Hf4AlC2 [Cmcm] by r²SCAN => phonon-limited resistivity at 300 K along the most conductive direction (r2SCAN) 20.33 micro-ohm cm
β-NdIr2Si2 by r²SCAN => phonon-limited resistivity at 300 K along the most conductive direction (r2SCAN) 30.71 micro-ohm cm
Sc4Se3S [Cmmm] by r²SCAN => phonon-limited resistivity at 300 K along the most conductive direction (r2SCAN) 44.18 micro-ohm cm
MgNiP [Pnma] by r²SCAN => phonon-limited resistivity at 300 K along the most conductive direction (r2SCAN) 18.18 micro-ohm cm
MgPd6Cu2 [P42/mnm] by r²SCAN => phonon-limited resistivity at 300 K along the most conductive direction (r2SCAN) 8.83 micro-ohm cm, maximum-to-minimum directional resistivity ratio from the r²SCAN functional 1.05, ρph(77 K) from Ziman's formula with r2SCAN 1.56 micro-ohm cm, temperature coefficient of the phonon-limited resistivity at 300 K in r2SCAN 0.355 % per K, r2SCAN Drude scattering time τ at 300 K 25.7 fs, Drude plasma frequency calculated with r2SCAN 4.58 eV
orthorhombic nickel monosilicide [Pnma] by r²SCAN => phonon-limited resistivity at 300 K along the most conductive direction (r2SCAN) 8.89 micro-ohm cm, maximum-to-minimum directional resistivity ratio from the r²SCAN functional 1.08, ρph(77 K) from Ziman's formula with r2SCAN 1.02 micro-ohm cm, temperature coefficient of the phonon-limited resistivity at 300 K in r2SCAN 0.392 % per K, r2SCAN Drude scattering time τ at 300 K 18.0 fs, Drude plasma frequency calculated with r2SCAN 5.41 eV; vs observed: plasma energy = 3.8 eV (Drude fit to optical constants)
Ag6ZnSn [Pmm2] by r²SCAN => phonon-limited resistivity at 300 K along the most conductive direction (r2SCAN) 8.11 micro-ohm cm, maximum-to-minimum directional resistivity ratio from the r²SCAN functional 1.48, ρph(77 K) from Ziman's formula with r2SCAN 2.14 micro-ohm cm, temperature coefficient of the phonon-limited resistivity at 300 K in r2SCAN 0.342 % per K, r2SCAN Drude scattering time τ at 300 K 9.4 fs, Drude plasma frequency calculated with r2SCAN 7.22 eV
Cu3Au-type Zr3In by r²SCAN => phonon-limited resistivity at 300 K along the most conductive direction (r2SCAN) 34.42 micro-ohm cm, maximum-to-minimum directional resistivity ratio from the r²SCAN functional 1.00, ρph(77 K) from Ziman's formula with r2SCAN 5.92 micro-ohm cm, temperature coefficient of the phonon-limited resistivity at 300 K in r2SCAN 0.355 % per K, r2SCAN Drude scattering time τ at 300 K 10.1 fs, Drude plasma frequency calculated with r2SCAN 3.75 eV
Sc6C2O3 [C2/m] by r²SCAN => phonon-limited resistivity at 300 K along the most conductive direction (r2SCAN) 20.18 micro-ohm cm, maximum-to-minimum directional resistivity ratio from the r²SCAN functional 1.50, ρph(77 K) from Ziman's resistivity formula 0.98 micro-ohm cm, temperature coefficient of the phonon-limited resistivity at 300 K in r2SCAN 0.478 % per K, r2SCAN Drude scattering time τ at 300 K 18.0 fs, Drude plasma frequency calculated with r2SCAN 3.42 eV
Rb2Au3Pb [Pmma] by r²SCAN => phonon-limited resistivity at 300 K along the most conductive direction (r2SCAN) 76.90 micro-ohm cm, maximum-to-minimum directional resistivity ratio from the r²SCAN functional 1.60, ρph(77 K) from Ziman's formula with r2SCAN 24.19 micro-ohm cm, temperature coefficient of the phonon-limited resistivity at 300 K in r2SCAN 0.337 % per K, r2SCAN Drude scattering time τ at 300 K 6.0 fs, Drude plasma frequency calculated with r2SCAN 2.84 eV
Ti4GeSi7 [I212121] by r²SCAN => phonon-limited resistivity at 300 K along the most conductive direction (r2SCAN) 13.24 micro-ohm cm
Ho2Pt6B [R-3m] by r²SCAN => phonon-limited resistivity at 300 K along the most conductive direction (r2SCAN) 23.77 micro-ohm cm